Computed values

Hg substituting for Zn (site 1 of 2) in Cd2Zn2S3Se (space group P3m1) (1 in 8) was studied in PW91, where its theoretical widest DOS gap near the Fermi level E_F equals 0.712 eV and its theoretical energy of the lowest unoccupied state relative to the highest occupied state equals 0.712 eV.

Within TASK, zinc-blende GaP (space group F-43m) is found to have a theoretical widest DOS gap near the Fermi level E_F of 2.541 eV and a theoretical energy of the lowest unoccupied state relative to the highest occupied state of 2.541 eV. As measured, it has a band gap of 2.26 eV (cubic, 300 K).

Aluminum incorporated on the silicon sublattice (AlSi) in PbSiC2 (space group #115) (1-in-8 replacement) was studied in PBE, where its theoretical widest DOS gap near the Fermi level E_F equals 0.925 eV and its theoretical energy of the lowest unoccupied state relative to the highest occupied state equals 0.000 eV.

Within mBJ, a neutral Zn vacancy (site 2 of 2) in Zn3CdAs8 (space group C222) (24-atom cell) is found to have a theoretical widest DOS gap near the Fermi level E_F of 1.009 eV and a theoretical energy of the lowest unoccupied state relative to the highest occupied state of 0.031 eV.

Within r2SCAN+D3(BJ), a neutral phosphorus-on-arsenic antisite defect (PAs) (next to 4 Al) in Al2InAs2P (space group #156) (54-site supercell) is found to have a theoretical widest DOS gap near the Fermi level E_F of 1.818 eV and a theoretical energy of the lowest unoccupied state relative to the highest occupied state of 1.818 eV.

Nb substituting for Mo (next to 6 S) in Mo2S3Te (space group P3m1) (1 in 8) was studied in r2SCAN+D3(BJ), where its theoretical widest DOS gap near the Fermi level E_F equals 0.398 eV and its theoretical energy of the lowest unoccupied state relative to the highest occupied state equals 0.000 eV.

A neutral oxygen vacancy (VO) (site 2 of 3) in In2Si2O7 (space group #12) (33-site supercell) was studied in PBEsol, where its theoretical widest DOS gap near the Fermi level E_F equals 2.218 eV and its theoretical energy of the lowest unoccupied state relative to the highest occupied state equals 2.218 eV.

ordered Sn0.5Si0.5O2 (space group #3) was studied in HSE06@PBE, where its theoretical widest DOS gap near the Fermi level E_F equals 4.489 eV and its theoretical energy of the lowest unoccupied state relative to the highest occupied state equals 4.489 eV.

Within HSE06@PBE, a neutral O interstitial in ferroelectric LiTaO3 (space group R3c) (40-atom cell) is found to have a theoretical widest DOS gap near the Fermi level E_F of 5.185 eV and a theoretical energy of the lowest unoccupied state relative to the highest occupied state of 5.185 eV. Experiment gives undoped LiTaO3 (R3c) a band gap of 4.71 eV (UV absorption edge).

Copper incorporated on the mercury sublattice (CuHg) (next to 4 Br) in HgBrI (space group #115) (1-in-8 replacement) was studied in PBEsol+D3(BJ) (remark: doubtful: the moment doesn't fit the electron count, so bands are partly filled on this k-mesh), where its theoretical widest DOS gap near the Fermi level E_F equals 0.952 eV and its theoretical energy of the lowest unoccupied state relative to the highest occupied state equals 0.000 eV. Experiment gives undoped HgBrI (alloy, Cmc21) a band gap of 2.7 eV (approximate absorption edge from UV-vis diffuse reflectance).

Within HSE06, a 2D form of WS2 is found to have a theoretical widest DOS gap near the Fermi level E_F of 2.574 eV and a theoretical energy of the lowest unoccupied state relative to the highest occupied state of 2.574 eV.

Within HSE06, a neutral oxygen interstitial (O_i) in ordered Hf0.5Zr0.5O2 (space group #119) (30-site supercell) is found to have a theoretical widest DOS gap near the Fermi level E_F of 5.939 eV and a theoretical energy of the lowest unoccupied state relative to the highest occupied state of 5.939 eV.

Within HSE06, a 2D form of SnHf2S6 is found to have a theoretical widest DOS gap near the Fermi level E_F of 2.017 eV and a theoretical energy of the lowest unoccupied state relative to the highest occupied state of 2.017 eV.

Na6PbO5 (space group I4mm) was studied in PBE+D3(BJ), where its theoretical widest DOS gap near the Fermi level E_F equals 1.511 eV and its theoretical energy of the lowest unoccupied state relative to the highest occupied state equals 1.067 eV.

Within LDA, cubic Y2O3 (space group Ia-3) is found to have a theoretical widest DOS gap near the Fermi level E_F of 3.947 eV and a theoretical energy of the lowest unoccupied state relative to the highest occupied state of 3.947 eV. As measured, it has a band gap of 5.6 eV (cubic).

Within PBE0, ZrTiS2Se2 (space group P3m1) is found to have a theoretical widest DOS gap near the Fermi level E_F of 1.158 eV and a theoretical energy of the lowest unoccupied state relative to the highest occupied state of 1.158 eV.

Within PBE+D3(BJ), P substituting for Se in Janus SnSSe (space group P3m1) (under +0.75% of biaxial strain in the (0001) plane, 1 in 9) (remark: doubtful: the moment doesn't fit the electron count, so bands are partly filled on this k-mesh) is found to have a theoretical widest DOS gap near the Fermi level E_F of 0.422 eV and a theoretical energy of the lowest unoccupied state relative to the highest occupied state of 0.000 eV. Experimentally, SnSSe (alloy, P-3m1) has a band gap of 1.59 eV (nanostructure, diffuse reflectance).

A neutral oxygen interstitial (O_i) in ordered Ge0.5Si0.5O2 (space group #113) (24-site supercell) was studied in PBEsol+D3(BJ), where its theoretical widest DOS gap near the Fermi level E_F equals 2.844 eV and its theoretical energy of the lowest unoccupied state relative to the highest occupied state equals 2.844 eV.

A neutral boron vacancy (VB) in GaBN2 (space group #156) (36-site supercell) was studied in HSE06, where its theoretical widest DOS gap near the Fermi level E_F equals 2.833 eV, its theoretical energy of the lowest unoccupied state relative to the highest occupied state equals 0.482 eV, its net magnetic moment of the simulation cell (spin only) equals 2.999 μB and its highest spin magnetic moment among all atomic sites equals 0.532 μB.

Within r2SCANh, ordered Mo0.5W0.5S0.5Se1.5 (space group #156) is found to have a theoretical widest DOS gap near the Fermi level E_F of 1.339 eV and a theoretical energy of the lowest unoccupied state relative to the highest occupied state of 1.339 eV.

A neutral selenium vacancy (VSe) in Li3PS2Se2 (space group #5) (32-site supercell) was studied in PBEsol, where its theoretical widest DOS gap near the Fermi level E_F equals 1.951 eV and its theoretical energy of the lowest unoccupied state relative to the highest occupied state equals 1.951 eV.

Within PBEsol, chlorine incorporated on the oxygen sublattice (ClO) (next to 2 Cd and 4 Mg) in ordered Mg0.5Cd0.25Zn0.25O (space group #123) (1-in-16 replacement) is found to have a theoretical widest DOS gap near the Fermi level E_F of 0.219 eV and a theoretical energy of the lowest unoccupied state relative to the highest occupied state of 0.000 eV.

Within HSE06@PBE, ordered Mo0.5W0.5Se2 (space group #187) is found to have a theoretical widest DOS gap near the Fermi level E_F of 1.247 eV and a theoretical energy of the lowest unoccupied state relative to the highest occupied state of 1.247 eV. When Mo0.5W0.5Se2 (monolayer, P63/mmc) is measured, the optical gap is 1.65 eV (monolayer, 12 K, photoluminescence).

A neutral selenium vacancy (VSe) in CuNaSe (space group #129) (24-site supercell) was studied in PBEsol, where its theoretical widest DOS gap near the Fermi level E_F equals 0.830 eV and its theoretical energy of the lowest unoccupied state relative to the highest occupied state equals 0.830 eV.

Within PBEsol, S substituting for N (site 3 of 4) in alpha-Si3N4 (space group P31c) (1 in 16) is found to have a theoretical widest DOS gap near the Fermi level E_F of 2.382 eV and a theoretical energy of the lowest unoccupied state relative to the highest occupied state of 0.415 eV. In the lab, undoped Si3N4 (P31c) shows an optical gap of 5.6 eV (powder, diffuse reflectance edge).

Within LDA, Si substituting for In in a sheet of InSe (1 in 18) is found to have a theoretical widest DOS gap near the Fermi level E_F of 1.159 eV and a theoretical energy of the lowest unoccupied state relative to the highest occupied state of 0.000 eV.

Within HSE03, ordered Ge1.5Si1.5N4 (space group #174) is found to have a theoretical widest DOS gap near the Fermi level E_F of 4.404 eV and a theoretical energy of the lowest unoccupied state relative to the highest occupied state of 4.404 eV.

A sheet of ZrNCl was studied in PBE, where its theoretical widest DOS gap near the Fermi level E_F equals 1.913 eV and its theoretical energy of the lowest unoccupied state relative to the highest occupied state equals 1.913 eV.

Pt3Ca2O8 (space group #166) was studied in LDA, where its theoretical widest DOS gap near the Fermi level E_F equals 0.952 eV and its theoretical energy of the lowest unoccupied state relative to the highest occupied state equals 0.952 eV.

N substituting for O (next to 3 Al and 1 Ga) in beta-GaAlO3 (space group C2/m) (5.56% N) was studied in PBEsol+D3(BJ), where its theoretical widest DOS gap near the Fermi level E_F equals 2.238 eV and its theoretical energy of the lowest unoccupied state relative to the highest occupied state equals 0.378 eV. As measured, GaAlO3 (alloy, R-3c) has a band gap of 6.45 eV (film, XPS energy-loss onset).

A neutral germanium-on-silicon antisite defect (GeSi) in zinc blende Si0.5Ge0.5 (space group #216) (32-site supercell) was studied in r2SCAN, where its theoretical widest DOS gap near the Fermi level E_F equals 0.764 eV and its theoretical energy of the lowest unoccupied state relative to the highest occupied state equals 0.764 eV. In the lab, Si0.5Ge0.5 (alloy, amorphous) shows an optical gap of 1.45 eV (film, hydrogenated a-Si,Ge:H, about 50 at.% Ge, glow discharge, Tauc plot).

Aluminum incorporated on the silicon sublattice (AlSi) (site 1 of 3) in 6H-SiC (space group #186) (1-in-24 replacement) was studied in GFN1-xTB (tight binding), where its theoretical widest DOS gap near the Fermi level E_F equals 2.056 eV and its theoretical energy of the lowest unoccupied state relative to the highest occupied state equals 0.000 eV. Measurements on undoped SiC (6H, P63mc) find a band gap of 2.86 eV (298 K, indirect).